Computed values

compound, symmetry, system, functional, remark, result, experimental value
MgCdZn3Se5, "Imm2, #44", -, optPBE-vdW, -, ΔEf -0.81 eV atom⁻¹, -
Pd3Se2, "R32, #155", at 10 gigapascals, r2SCAN meta-GGA, without LO-TO splitting, ω_max(Γ) 253 cm⁻¹, -
BaSbAsO6, P312, -, SevenNet-l3i5+D3(BJ) (machine-learned potential), -, V/N 14.9 Å3/atom, -
Sc2TiAuC, "P4/mmm, #123", at 4 gigapascals, r²SCAN+rVV10, -, V/N 16.1 Å3/atom, -
BeCa3O4, "I-42m, #121", -, MS-PBEl, -, calculated bandgap energy 3.81 eV, -
SrSn2Te3, "P-3m1, #164", -, B3PW91, -, calculated bandgap energy 1.46 eV, -
Ga2S2Se, "Cc, #9", -2% (001) biaxial strain, HSE06 hybrid DFT, -, a-axis lattice constant 11.22 Å; b lattice parameter 6.549 Å; unit cell dimension c 7.232 Å; mass per unit volume 4.101 g cm⁻³; average distance from each atom to its closest neighbor 2.271 Å; shortest Ga–neighbor distance in the first coordination shell 2.202 Å, -
CuIn2PSe2, "I-4m2, #119", -, r2SCAN meta-GGA, doubtful: the gap is so narrow that the bands may be crossed or inverted, calculated bandgap energy 0.10 eV, -
defect chalcopyrite MnGa2Se4, -, -3.6% (001) biaxial strain, DFT (PBEsol), -, V/N 23.2 Å3/atom, unstrained MnGa2Se4 (I-4): volume 24.76 Å³/atom (diffraction)
V2AuC, "R3m, #160", -, r2SCAN meta-GGA, -, resistivity–mean free path product in the basal plane 10.54 10⁻¹⁶ Ω m²; ρλ along the c-axis 16.57 10⁻¹⁶ Ω m², -
TiIrRhCu, F-43m, -, rMS-RPBEl, -, DOS near EF (about ±0.2 eV) 1.114 states/eV per atom; mean magnitude of the group velocity on the Fermi surface 2.501 10⁵ m/s, -
AgLaO2, "R-3m, #166", -, PET-MAD-S 1.6 (machine-learned potential), -, softest optical mode frequency at q = 0 (negative if unstable) 84.60 cm⁻¹, -